Calculated properties

[DFT-r2SCAN] orthorhombic LaInAl in Immm, #71: shear modulus G = 43.7 GPa, Young modulus = 105 GPa, Poisson's ratio = 0.21, ρ_calc = 5.63 g/cm^3, bulk modulus under hydrostatic loading = 57.0 GPa, universal anisotropy index A^U = 0.34
[DFT-r2SCAN] monoclinic RhSnTe in P21/c, #14: shear modulus G = 59.3 GPa, Young modulus = 149 GPa, Poisson's ratio = 0.26, ρ_calc = 8.55 g/cm^3, bulk modulus under hydrostatic loading = 101 GPa, universal anisotropy index A^U = 0.60
[DFT-r2SCAN] fcc TbH3: shear modulus G = 33.3 GPa, Young modulus = 90.0 GPa, Poisson's ratio = 0.35, ρ_calc = 7.75 g/cm^3, bulk modulus under hydrostatic loading = 102 GPa, universal anisotropy index A^U = 88 [experiment: TbH3 (P-3c1): bulk modulus 81 GPa (compression without pressure medium); TbH3 (hexagonal, P-3c1): density 6.81 g/cm³]
[DFT-r2SCAN] trigonal Sr6PdPt2 in P-31m, #162: shear modulus G = 12.8 GPa, Young modulus = 33.4 GPa, Poisson's ratio = 0.31, ρ_calc = 4.99 g/cm^3, bulk modulus under hydrostatic loading = 28.7 GPa, universal anisotropy index A^U = 0.07